We ran rev-vdW-DF2 on cubic Bi₃GaO (Pm3̄m, no. 221) and found that its near-Fermi-level density of states (DOS, window half-width ≈ 0.4 eV) is 0.733 states/eV per atom. We ran rVV10 on orthorhombic SnGeSSe (Pmn2₁, no. 31) and found that its calculated E_gap is 0.91 eV. When cubic NiAgGaAl (F4̄3m, no. 216) is calculated with PBEsol (remark: without LO-TO splitting), the ω_max(Γ) is 248 1/cm. We ran HSE06 on trigonal TiMoGeC₃ (P3m1, no. 156) (fixed TiMoSiC₃ cell) and found that its near-Fermi-level density of states (DOS, window half-width ≈ 0.4 eV) is 0.105 states/eV per atom. When tetragonal Ga₂AlPAs₂ (I4̄m2, no. 119) is calculated with PBEsol, the elastic stiffness c13 is 54.48 GPa, the elastic stiffness c33 is 117.1 GPa, the elastic stiffness c44 is 56.44 GPa, the isotropic Poisson ratio (VRH) is 0.252, the empirically predicted hardness HV is 6.737 GPa and the speed of sound (longitudinal, polycrystalline) is 5.535 km s⁻¹. When chalcopyrite AgAlS2 (I-42d) (at 0.5 GPa) is calculated with OFR2, the calculated direct gap Eg,dir is 2.090 eV. In the lab, AgAlS2 (I-42d) at ambient pressure shows a band gap of 3.13 eV (single crystal, room-temperature gap). When monoclinic BaSrScNbO₆ (Cm, no. 8) (biaxially strained by +1% in the (001) plane) is calculated with RS-DDH, the calculated E_gap is 4.78 eV. When rhombohedral InGa₃P₃Sb (R3m, no. 160) is calculated with r2SCANh, the calculated direct gap Eg,dir is 0.487 eV. When cubic HfRhIrSn (F4̄3m, no. 216) is calculated with HSE06 (remark: without LO-TO splitting), the ω_max(Γ) is 163 1/cm. When orthorhombic Sc₂SSe₂ (Immm, no. 71) is calculated with PBEsol (remark: without LO-TO splitting), the ω_max(Γ) is 294 1/cm. We ran PBEsol on tetragonal Ga₃BAs₄ (P4̄m2, no. 115) and found that its atomic volume is 20.2 A^3/atom. We ran PET-OMat-S (machine-learned potential) on rhombohedral CuPbF₆ (R3̄, no. 148) and found that its elastic stiffness c11 is 20.12 GPa, its elastic stiffness c12 is 13.38 GPa, its elastic stiffness c13 is 21.89 GPa, its elastic stiffness c33 is 59.14 GPa and its elastic stiffness c44 is -7.73 GPa.